Computed values

compound, symmetry, system, functional, remark, atomic volume [Å³/atom], experiment
Te, "P3₁21, #152", +2.4% [0001] uniaxial strain, PBEsol+D3, doubtful: it relaxed to a cell whose proportions differ from the given one's by over 8%, 31.0, unstrained Te (P3221): volume = 33.77 Å³/atom (diffraction)
BrClCrFIn, "Pmm2, #25", (001)-layered antiferromagnetic order, r²SCAN, -, 22.4, -
Hf₂SSe₅Ti, "P3m1, #156", "biaxial ε_∥ = +1%, (0001) plane", HSE06+D3, -, 24.4, -
Au₄Cu₃Ni, "Pmmm, #47", -, GGA-PBEsol, -, 14.1, -
Au₃Cu₃Pt₂, "Pm, #6", "Pm-ordered, unlike-pair fraction 43%", r²SCAN, -, 14.9, -
Al₂Cd₂F₂GeO₈Si, "C2, #5", -, HSE, -, 11.0, -
HgN6, P21/c, -0.75% biaxial strain in the (100) plane, rev-vdW-DF2, -, 16.7, -
PdPtTi2, Pm, -, EAM (force field), doubtful, 16.4, -
BiGa₃PSb, "P3m1, #156", -, PET-OMat-S (machine-learned potential), -, 28.1, -
AuNi₃SbSn₂, "Cm, #8", "biaxial ε_∥ = +1%, (001) plane", MACE-MPA-0 (machine-learned potential), -, 18.0, -
stannite CdCu₂SnTe₄, -, -1.5% [100] uniaxial strain, GGA-PBEsol, -, 29.4, -
Cd3ZnS3Te, P3m1, -, r²SCAN, -, 26.2, -
Cu₂GeO₆Sn, "Pmm2, #25", "biaxial ε_∥ = -0.5%, (001) plane", rev-vdW-DF2, -, 12.2, -
CrCo4Al3, P4/mmm, -, MACE-MPA-0 (machine-learned potential), -, 11.6, -
MoPd₁₀V, "C2/m, #12", -, r²SCAN, -, 14.9, -
Ga₂HfZr, "C2, #5", "biaxial ε_∥ = -3%, (100) plane", SevenNet-0 (machine-learned potential), -, 18.6, -